Within MACE-MPA-0 (machine-learned potential), Nb2WVO8 [C2/m] (+1.6% biaxial strain in the (100) plane, other dimensions held) (remark: not the ground state; doubtful: it relaxed to a cell whose proportions differ from the given one's by over 8%) is found to have a strain energy of 6.387 meV/atom and a direction-averaged in-plane stress σ$_{ip}$ (positive for tension) of 5.092 GPa.
Within PET-OMat-S (machine-learned potential), CrTi$_6$C$_4$Nb [P$\bar{6}$m2] is found to have a bulk modulus B$_0$ of 184 GPa.
Li$_2$TiGeO$_5$ [P4/nmm] (at 15 GPa) was studied in HSE06 hybrid DFT, where its computed min. direct gap equals 5.936 eV.
Within DFT (PBEsol), GeSb$_2$O$_6$ [R3] (on the lattice of SnSb2O6) is found to have an average nearest-neighbour interatomic distance of 2.015 angstrom and a mean Ge-site bond distance (CN = 6) of 1.980 angstrom.
Ti$_2$CoCu [P4/mmm] (+1% biaxial strain in the (100) plane, other dimensions held) was studied in DFT-LDA (remark: doubtful), where its total magnetic moment per atom equals 0.00 μB/atom.
NiCu [Pm$\bar{3}$m] (on the lattice of NiAl) was studied in DFT (PBE), where its total magnetic moment per atom equals 0.11 μB/atom.
1T-SnSe2 [P-3m1] was studied in DFT-LDA, where its stiffness matrix element C33 equals 41.95 GPa, its stiffness matrix element C44 equals 14.78 GPa and its ν$_H$ equals 0.290.
fluorite cadmium fluoride (-2% biaxial strain in the (111) plane) was studied in DFT (PBE), where its computed electronic band gap equals 2.91 eV. When unstrained CdF2 (Fm-3m) is measured, the band gap is 7.8 eV (an indirect gap, at an unstated temperature).
Within SevenNet-0+D3(BJ) (machine-learned potential), MgInAlO4 [Imma] (+1% uniaxial strain along [001]) is found to have an atomic volume of 11.3 A^3/atom.
InGa$_5$Al$_2$Se$_8$ [P3m1] (-1.5% biaxial strain in the (0001) plane) was studied in PBE+D3(BJ), where its lattice strain Δd/d$_0$ of the (0001) planes equals 0.878 %.
TiMoSi$_2$ [P2$_1$/m] (-3.6% uniaxial strain along [001]) was studied in DFT (PBEsol), where its mean density of states in a window of roughly ±0.2 eV centred on E$_F$ equals 0.433 states/eV per atom, its strain energy equals 11.81 meV/atom and its σ (uniaxial, tension positive) equals -7.580 GPa.
HfWO$_4$ [Pc] was studied in DFT (PBE), where its E$_{form}$ equals -2.52 eV atom⁻¹.
Li$_2$MnCoAs$_2$ [P$\bar{4}$m2] (+1.2% biaxial strain in the (001) plane) was studied in DFT (PBE) (remark: doubtful), where its unit-cell edge length a equals 3.862 angstrom, its length of lattice vector c equals 6.202 angstrom, its density ρ equals 4.983 g cm⁻³, its average nearest-neighbour interatomic distance equals 2.502 angstrom, its minimum first-shell distance around Co equals 2.412 angstrom and its longest Co–neighbour distance in the first coordination sphere equals 2.834 angstrom.
Within PBE+SOC, Zr2InC MAX phase [P63/mmc] is found to have a mean density of states in a window of roughly ±0.2 eV centred on E$_F$ of 0.291 states/eV per atom.
CaAu$_2$Cd [Fm$\bar{3}$m] was studied in AM05, where its atomic volume equals 20.4 A^3/atom.
Within DFT-LDA, Y$_2$Al$_3$BN$_6$ [Cm] (on the lattice of In2Al3BN6) is found to have an effective mass of electrons of 0.87 mₑ.
Hf$_4$Nb$_3$ [Imm2] was studied in PET-OMat-S (machine-learned potential), where its atomic volume equals 20.7 A^3/atom.
Within rSCAN, CoFe [Pm$\bar{3}$m] is found to have a total magnetic moment per atom of 2.43 μB/atom. When it is measured, the saturation moment per atom is 2.5 μB (0 K).
Ba$_2$SrV$_2$O$_8$ [R3m] was studied in r2SCAN meta-GGA, where its largest local magnetic moment (spin contribution) equals 0.000 μB.
Within DFT (PBE), Ti$_7$TaSiC$_3$ [Cm] (+3% shear strain between [001] and [010]) is found to have an average nearest-neighbour interatomic distance of 2.136 angstrom, a minimum first-shell distance around Ta of 2.127 angstrom and a longest Ta–neighbour distance in the first coordination sphere of 2.138 angstrom.
alpha-quartz SiO2 [P3121] (+0.75% biaxial strain in the (0001) plane) was studied in Tersoff (force field), where its atomic volume equals 13.8 A^3/atom. In the lab, unstrained SiO2 (P3221) shows a volume of 12.56 Å³/atom (diffraction).
Within vdW-DF-cx, Sc$_2$RuFeO$_6$ [R3] (remark: doubtful: it includes the strain energy of another functional's geometry) is found to have an E$_{form}$ of -2.48 eV atom⁻¹.
Within DFT (PBE), Nb$_3$V$_3$SnGe [Pmm2] (-2.4% uniaxial strain along [010]) is found to have a unit-cell edge length a of 5.114 angstrom, a length of lattice vector b of 5.012 angstrom, a length of lattice vector c of 5.047 angstrom, a density ρ of 7.995 g cm⁻³, an average nearest-neighbour interatomic distance of 2.522 angstrom and a minimum first-shell distance around Sn of 2.805 angstrom.
ordered Cu$_3$P$_{1.5}$As$_{0.5}$ [R$\bar{3}$m] was studied in DFT (PBEsol), where its mean density of states in a window of roughly ±0.2 eV centred on E$_F$ equals 0.603 states/eV per atom.